- AgLiH₂O₂ (Pm), at 16 GPa: DFT-PBEsol cell volume per atom 7.9 Å^3/atom
- Ba₂SbTaO₆ (P4/mmm), at 8 GPa: PET-MAD-S 1.6 (machine-learned potential) cell volume per atom 14.0 Å^3/atom
- CuS₂ (Pnnm), ε_[100] = +1%, uniaxial: revPBE cell volume per atom 17.3 Å^3/atom; vs measured: unstrained CuS2 (P21): volume = 15.50 Å³/atom (293 K, diffraction)
- Ti5TaAl2C4 (P3m1), +2.4% biaxial strain in the (0001) plane: DFT-r2SCAN cell volume per atom 13.2 Å^3/atom
- La₂Y₂Lu₂O₉ (P3m1), ε_[0001] = +1.2%, uniaxial: DFT-r2SCAN cell volume per atom 14.3 Å^3/atom
- CdInAlO4 (R3m), -0.75% biaxial strain in the (0001) plane: DFT (LDA) cell volume per atom 11.9 Å^3/atom
- Ge₂SbGaTe₅ (P3m1), biaxial ε∥ = -1.5%, (0001) plane: rev-vdW-DF2 cell volume per atom 28.0 Å^3/atom
- Nb₃Sn (Pm-3m): DFT-PBE cell volume per atom 18.8 Å^3/atom; vs measured: Nb3Sn (Pm-3n): volume = 18.64 Å³/atom (diffraction)
- 2H-WSe2 (P63/mmc), +2% biaxial strain in the (0001) plane: optB88-vdW cell volume per atom 21.8 Å^3/atom; vs measured: unstrained WSe2 (P63/mmc): volume = 20.26 Å³/atom (diffraction)
- Ti₃Ta₃Al₂C₄ (P-3m1): DFT-PBE cell volume per atom 13.1 Å^3/atom
- ordered In₀.₇₅Ga₀.₂₅N (P3m1), biaxial ε∥ = +1%, (0001) plane: GFN1-xTB (tight binding) cell volume per atom 16.3 Å^3/atom
- KSr2AsCl2 (P-6m2): DFT-PBEsol cell volume per atom 30.9 Å^3/atom
- rutile TaO₂: CHGNet 0.3.0 (machine-learned potential) cell volume per atom 12.0 Å^3/atom; vs measured: TaO2 (I41/a): volume = 11.31 Å³/atom (diffraction)
- TiZn2 (I4/mmm): DFT-PBEsol cell volume per atom 14.4 Å^3/atom; vs measured: TiZn2 (P63/mmc): volume = 15.19 Å³/atom (diffraction)
- wurtzite CdS (P6₃mc), ε_[11-20] = -2%, uniaxial: PBE+D3(BJ) cell volume per atom 25.1 Å^3/atom; vs measured: unstrained CdS (P63mc): volume = 25.12 Å³/atom (diffraction)
- SnAl2HfO6 (P4/mmm): DFT-PBE cell volume per atom 10.3 Å^3/atom